Computed values

We ran GGA-PBEsol on Pt6Ag5 (C2/m) and found that its DOS near EF (about ±0.4 eV) is 0.654 states/eV per atom.

When a neutral H-site vacancy (next to 6 Rb) in cubic H4 K1 Rb3 (Pm-3m, #221) (32-atom supercell, elemental reference states) is calculated with GGA-PBEsol, the formation energy is 0.99 eV.

When the (100) facet of tetragonal Ir2 Si2 Sr1 (I4/mmm, #139) (8.2 Å thin film) is calculated with BLYP, the vacuum work function is 3.33 eV.

When the (010) facet of orthorhombic In2 N3 Sc1 (Immm, #71) (7.0 Å thin film) is calculated with SCAN+rVV10, the VBM depth below vacuum is 4.32 eV.

When the (010) facet of orthorhombic Cu1 Rh5 Y6 (Cmmm, #65) (7.2 Å thin film) is calculated with r²SCAN, the surface formation energy is 1.37 J/m^2.

We ran GGA-PBEsol on Sb substituting for Si in high-pressure clinoenstatite (magnesium metasilicate) (C2/c, #15) (with 25% antimony) and found that its net spin magnetic moment per cell is 0.975 Bohr magnetons and its maximum local spin moment is 0.181 Bohr magnetons.

When Mo substituting for vanadium in tetragonal Cu3 S4 V1 (I-42m, #121) (on 1 of 4 sublattice sites) is calculated with LDA (remark: doubtful: the moment doesn't fit the electron count, so bands are partly filled on this k-mesh), the net spin magnetic moment per cell is 0.704 Bohr magnetons and the maximum local spin moment is 0.274 Bohr magnetons.

When monoclinic Au2 Co1 Pd1 Sn4 (C2/m, #12) is calculated with GGA-PBEsol (remark: without LO-TO splitting), the maximum zone-center phonon frequency (no LO-TO splitting) is 230 1/cm.

When tetragonal Au1 C1 Ir1 Y2 (P4/mmm, #123) is calculated with rev-vdW-DF2, the DOS near EF (about ±0.4 eV) is 0.384 states/eV per atom.

We ran r²SCAN on the (10-11) surface of Pd2AuSn4 (R-3m) (3.7 Å film) and found that its mean distance to the closest neighbouring atom is 2.664 Å, its film thickness t from the outermost nuclear positions is 1.721 Å and its shortest interatomic distance is 2.648 Å.

When the (100) facet of tetragonal Ac1 N4 V1 Zn2 (I-42m, #121) (5.3 Å thin film) is calculated with HSE06, the mean distance to the closest neighbouring atom is 1.943 Å, the film thickness t from the outermost nuclear positions is 4.574 Å and the shortest interatomic distance is 1.763 Å.

When a neutral Mg antisite on the Pt site (site 5 of 5) in tetragonal Mg3 Pt12 Sc1 (P4/mmm, #123) (32-atom supercell) is calculated with r2SCAN-L, the DOS near EF (about ±0.4 eV) is 0.688 states/eV per atom.

When monoclinic LiCoPO4 (lithium cobalt phosphate) (C2/c, #15) is calculated with PBEsol+DMFT, the largest persistent d-electron local moment in the paramagnet is 2.886 Bohr magnetons and the largest equal-time local magnetic moment of any d shell is 2.905 Bohr magnetons.

We ran r²SCAN on the (101) facet of tetragonal Ir1 Nb3 Pt2 (P4/mmm, #123) (5.5 Å thin film) and found that its vacuum work function is 4.54 eV.

We ran r²SCAN on a neutral Sn-on-Mn antisite in MnB2SnO6 (R-3) (40-atom cell) and found that its average outward movement of the atoms coordinating the defect site is 0.141 Å and its greatest distance moved by any host atom is 0.157 Å.

We ran TM on As substituting for Sb (site 1 of 2) in tetragonal Bi1 Sb5 Sc8 (I-4, #82) (on 1 of 10 sublattice sites) (remark: doubtful: it includes the strain energy of another functional's geometry) and found that its substitution energy E_sub is -0.55 eV.

We ran r²SCAN on the (100) surface of CePd2Si2 (I4/mmm) (8.3 Å film) and found that its calculated VBM–CBM gap is 0.00 eV. When bulk CePd2Si2 (I4/mmm) is measured, the band gap is 0 eV (a metal, no gap).

When the (100) facet of tetragonal Ba5 Sr4 (I4/mmm, #139) (7.2 Å thin film) is calculated with GGA-PBEsol, the surface formation energy is 0.39 J/m^2.

We ran PET-OMat-S+D3(BJ) (machine-learned potential) on In2Ga3As4Sb (Imm2) and found that its cell volume per atom is 26.3 Å^3/atom.

When Au substituting for Pd in a sheet of Ge1 Pd1 S3 (on 1 of 4 sublattice sites) is calculated with LDA (remark: doubtful: it includes the strain energy of another functional's geometry), the substitution energy E_sub is 0.26 eV.

When neutral interstitial O in rhombohedral Bi1 P1 Sc2 (R-3m, #166) (28-atom supercell, elemental reference states) is calculated with GGA-PBEsol, the formation energy is -1.98 eV.

We ran GGA-PBEsol on the (001) facet of orthorhombic La1 Si3 Sr1 (Cmcm, #63) (14.1 Å thin film) and found that its DOS near EF (about ±0.2 eV) is 0.548 states/eV per atom.

We ran SG4 on the (110) facet of cubic Ge1 Ir1 Ta1 (F-43m, #216) (6.3 Å thin film) (remark: doubtful: it includes the strain energy of another functional's geometry) and found that its surface formation energy is 2.68 J/m^2.

When a film with its surfaces parallel to the (110) planes of CaP3 (calcium triphosphide) (~11 Å thick, outermost P replaced by Sb) is calculated with vdW-DF2, the DOS near EF (about ±0.2 eV) is 0.478 states/eV per atom.